According to DFT (r2SCAN), Mg2O6TiZr (No. 107) has a lowest optical phonon at the zone centre (negative if imaginary) of -155.1 cm⁻¹.

According to HSE06@PBE, GaIn2P3 (No. 119) ((001) plane strained biaxially by -3%) has a calculated band gap of 1.67 eV.

At the DFT (r2SCAN) level, GePb4Sn3 (No. 3) ([001] axis strained uniaxially by +1%) shows a volume of 36.9 Å³/atom.

In the lab, unstrained BN (hexagonal, AA' stacking, P63/mmc) shows a highest zone-centre phonon of 1367 cm⁻¹ (infrared spectroscopy). According to DFT (LDA), boron nitride (No. 187) ((0001) plane strained biaxially by +1%) (remark: without LO-TO splitting) has a highest zone-center phonon of 1342 cm-1.

At the DFT (PBEsol) level, CdCu2O4Sn (No. 12) shows a shortest distance from O to its first shell of neighbours of 1.827 Å and a longest distance from O to its first shell of neighbours of 2.265 Å.

At the PBE+U level, AgMnSnO4 (Pmc21) shows a formation energy of -1.61 eV/atom.

At the Tersoff (force field) level, quartz (silica) (No. 154) ([1-100] axis strained uniaxially by -3%) shows an energy relative to the unstrained cell of 3.026 meV/atom and a uniaxial stress, positive in tension of -2.289 GPa.

According to PBE+D3(BJ), C5GeSi5Sn (No. 6) ((001) plane strained biaxially by -2%) has a volume of 12.0 Å³/atom.

In experiments on unstrained GaS (3-layer polytype, R-3m), a = 3.605, c = 23.45 Å (powder X-ray diffraction). In experiments on unstrained GaS (P63/mmc), the density is 3.86 g/cm³ (298 K). According to PBE+D3(BJ), GaS (R-3m) (+2.4% biaxial strain in the (0001) plane) has a lattice constant a of 3.703 Å, a lattice constant c of 22.75 Å, a density of 3.753 g/cm³, a mean distance to the nearest neighbour of 2.382 Å, a shortest distance from Ga to its first shell of neighbours of 2.382 Å and a longest distance from Ga to its first shell of neighbours of 2.450 Å.

At the DFT (PBE) level, Ba2ScTaO6 (P4/mmm) (remark: doubtful) shows a mean electronic relative permittivity of 5.066 and a long-wavelength refractive index (mean over directions) of 2.251.

According to PET-MAD-S 1.6 (machine-learned potential), SbTe2I (Pmma) has a formation energy of -0.21 eV/atom.

At the DFT (PBE) level, CrTaTe4 (Cmmm) (remark: doubtful: it includes the strain energy of another functional's geometry) shows a formation energy of -0.10 eV/atom.

At the rev-vdW-DF2 level, tin carbide (No. 225) shows a formation energy of 1.20 eV/atom.

In experiments on unstrained LiAlO2 (α, NaHF2 type, R-3m), a = 2.801, c = 14.214 Å. In experiments on unstrained LiAlO2 (α, R-3m), the density is 3.41 g/cm³. At the DFT (PBE) level, alpha-LiAlO2 (R-3m) (-1% uniaxial strain along [0001]) shows a lattice constant a of 2.827 Å, a lattice constant c of 14.19 Å, a density of 3.343 g/cm³, a mean distance to the nearest neighbour of 1.973 Å, a shortest distance from Al to its first shell of neighbours of 1.927 Å and a longest distance from Al to its first shell of neighbours of 1.927 Å.

At the DFT (PBE) level, a nanosheet of SSe3W2 (remark: doubtful) shows an electron affinity of 3.48 eV.

At the DFT (PBEsol) level, a sheet of CuTe (+1.5% biaxial strain in its plane) shows a mean distance to the nearest neighbour of 2.585 Å, a height between the outermost atoms of 3.757 Å, a shortest distance from Cu to its first shell of neighbours of 2.585 Å and a longest distance from Cu to its first shell of neighbours of 2.675 Å.